Within PET-OMat-S (machine-learned potential), Zr3Ti3Ge2P (P-62m) is found to have a lowest optical-branch frequency at the BZ center (negative for an imaginary mode) of 142.7 cm⁻¹.

V3WAl2C2 (#156) was studied in DFT-r2SCAN, where its formation enthalpy equals -0.5 eV per atom.

HfSc3In4 (#139) was studied in DFT-PBEsol, where its lowest optical-branch frequency at the BZ center (negative for an imaginary mode) equals 61.00 cm⁻¹.

Ru (elemental ruthenium) (#63) was studied in HSEsol+SOC, where its V/N equals 13 Å^3/atom. As measured, Ru (P63/mmc) has a volume of 13.57 Å³/atom (diffraction).

Within DD-RSH-CAM, Cs6OTe2 (#225) is found to have a calculated minimum direct band gap of 2.926 eV.

Within revTPSS, VRuO4 (Cmmm) (on the lattice of TaRuO4) is found to have an average DOS within approximately ±0.2 eV of the Fermi level of 0.905 states/eV per atom, a spin polarization ratio near the Fermi energy of 8.18 % and a max. atomic spin moment ms of 0.752 μ_B.

Within DFT-r2SCAN, Cd4ZnHgSe6 (#1) is found to have a V/N of 28 Å^3/atom.

Ag6InSb (#187) was studied in PET-OMat-S (machine-learned potential), where its V/N equals 19 Å^3/atom.

GeSi2 (#156) was studied in DFT (LDA), where its formation enthalpy equals 0.0 eV per atom.

YAg (#194) was studied in DFT-PBEsol, where its lowest optical-branch frequency at the BZ center (negative for an imaginary mode) equals 93.61 cm⁻¹.

Within HSE06+D3(BJ), Bi2Te3 (dibismuth tritelluride) (#160) is found to have a calculated bandgap energy of 0.7 eV. Experiment gives Bi2Te3 (R-3m) a band gap of 0.15 eV (0 K).

Co5Al (#38) was studied in DFT-PBEsol, where its average DOS within approximately ±0.4 eV of the Fermi level equals 1.157 states/eV per atom, its spin polarization ratio near the Fermi energy equals -55.85 % and its max. atomic spin moment ms equals 1.434 μ_B.

Na4H3F (#139) was studied in DFT-HSE06, where its effective mass of electrons equals 0.53 m_0.

MgTiIrTl (#216) was studied in SCAN+rVV10, where its effective mass of electrons equals 2.26 m_0.

Hf2TiN3 (Immm) was studied in DFT-PBEsol, where its average DOS within approximately ±0.2 eV of the Fermi level equals 0.371 states/eV per atom.

ZnTa3B8 (#191) (on the lattice of MgTa3B8) was studied in DFT-HSE06, where its average DOS within approximately ±0.4 eV of the Fermi level equals 0.196 states/eV per atom.

Within vdW-DF2, Mo2Si (P-3m1) is found to have a calculated bandgap energy of 0.0 eV.

VZnSe2 (P-4m2) was studied in rVV10+SOC, where its average DOS within approximately ±0.4 eV of the Fermi level equals 0.653 states/eV per atom, its max. atomic spin moment ms equals 2.402 μ_B and its maximum absolute local orbital moment equals 0.018 μ_B.

Within GW (G₀W₀@HSE06), POFCl2 (#14) is found to have a calculated bandgap energy of 9.4 eV.

Within PET-OMAD-S (machine-learned potential), Al4N3P (#6) (+3% biaxial strain in the (001) plane) (remark: without LO-TO splitting) is found to have an ω_max(Γ) of 679 cm⁻¹.

Mn4CN (Fdd2) was studied in PBEsol+SOC, where its magnetization M equals 1.4 μB/atom.

MgAl2Te4 (#82) was studied in PBEsol+D3(BJ), where its hole effective mass mh* harmonically averaged over directions equals 0.386 m_0.

Ca2MgS3 (#164) was studied in DFT-PBEsol, where its effective mass of electrons equals 0.43 m_0.

Within HSE06+BSE, MgLuAlO4 (#74) (+2% uniaxial strain along [010]) is found to have a real part of the complex refractive index at 589 nm with excitonic effects of 1.911.

Within MACE-MPA-0 (machine-learned potential), In4AuSb2As3 (#44) is found to have a formation enthalpy of -0.1 eV per atom.

Within PBE0, MgZrIrAl (#216) is found to have a V/N of 16 Å^3/atom.

Within LAK, ordered Sc2Hf0.5Zr0.5In (#139) (remark: doubtful: it includes the strain energy of another functional's geometry) is found to have a Sc2ZrIn–Sc2HfIn mixing energy (P4/mmm endmembers as reference) of 1.122 meV/atom.

Within rVV10, CaBa2Br6 (#166) (remark: doubtful) is found to have a hole effective mass mh* harmonically averaged over directions of 1.684 m_0.

Fe3Co4Ga (#123) was studied in DFT-r2SCAN, where its a equals 4.013 angstrom, its c-axis length equals 5.695 angstrom, its ρ_calc equals 8.562 g/cc and its average nearest-neighbor distance ⟨dNN⟩ equals 2.450 angstrom.

BaCaScNbO6 (#216) was studied in DFT-HSE06, where its calculated bandgap energy equals 4.3 eV.

Within PET-OMAD-S (machine-learned potential), scheelite-type calcium selenate is found to have a polycrystalline shear modulus in the Voigt-Reuss-Hill approximation of 42.58 GPa, an E_VRH of 109.1 GPa, an elastic stiffness c11 of 159.4 GPa, an elastic stiffness c12 of 63.78 GPa, an elastic stiffness c13 of 50.25 GPa and an elastic stiffness c33 of 113.4 GPa.

Sn5GeSi3C (Cm) (-1.5% biaxial strain in the (001) plane) was studied in DFT-r2SCAN, where its V/N equals 24 Å^3/atom.